At the GFN1-xTB (tight binding) level, GeSiC2 (space group P-4m2) shows a harmonic average of the effective mass of holes over crystal directions of 0.654 mₑ. At the rev-vdW-DF2 level, AlN (aluminum nitride) (space group P6_3/mmc) (external pressure of 1.5 GPa) shows a harmonic average of the effective mass of holes over crystal directions of 1.795 mₑ. At the DFT-LDA level, MgZnO2 (space group P3m1) ((0001)-plane biaxial strain: -1%) shows a harmonic average of the effective mass of holes over crystal directions of 0.890 mₑ, an E(ε) − E(0) of 1.662 meV/atom and an average in-plane stress (σxx + σyy)/2 (tensile > 0) of -2.204 GPa. At the DFT-LDA level, LaTaO4 (space group Cmc21) (+1.5% biaxial strain in the (001) plane, other dimensions held) (remark: doubtful) shows a harmonic average of the effective mass of holes over crystal directions of 2.188 mₑ. At the PW91 level, Ca2AlNbO6 (space group P4/mmm) (remark: doubtful) shows a harmonic average of the effective mass of holes over crystal directions of 1.206 mₑ. At the optB88-vdW level, pseudobrookite-type magnesium dititanate ((100) plane strained biaxially by +2%, remaining dimensions unchanged) (remark: doubtful) shows a harmonic average of the effective mass of holes over crystal directions of 1.153 mₑ. At the DFT (PBEsol) level, a nanosheet of InSe (indium monoselenide) shows a harmonic average of the effective mass of holes over crystal directions of 3.943 mₑ. Measurements on unstrained ZnS (P63mc) find a hole mass of 1.4 m_e (along c, top). According to DFT-LDA, wurtzite zinc sulfide (space group P6_3mc) (+1.5% [1-100] uniaxial strain) has a harmonic average of the effective mass of holes over crystal directions of 0.471 mₑ, an E(ε) − E(0) of 1.218 meV/atom and a tension-positive uniaxial stress of 1.389 GPa. At the DFT (PBEsol) level, Cs2LiVS4 (space group Fddd) (+2.4% [010] uniaxial strain) shows a harmonic average of the effective mass of holes over crystal directions of 2.127 mₑ, an E(ε) − E(0) of 0.782 meV/atom and a tension-positive uniaxial stress of 0.395 GPa. According to PBE+D3(BJ), Sn3S5Se (space group P3m1) has a harmonic average of the effective mass of holes over crystal directions of 0.548 mₑ, an arithmetic mean of the Voigt and Reuss shear moduli of 22.55 GPa, a Young's modulus (Voigt–Reuss–Hill average) of 55.81 GPa, an elastic modulus C11 of 121.6 GPa and an elastic modulus C12 of 32.25 GPa. According to DFT (PBE), SnSiO4 (space group P-421m) has a harmonic average of the effective mass of holes over crystal directions of 1.578 mₑ. According to DFT (PBE), BaSrTi2O6 (BST50) (space group Fm-3m) ((001)-plane biaxial strain: -2.4%) (remark: doubtful) has a harmonic average of the effective mass of holes over crystal directions of 1.162 mₑ.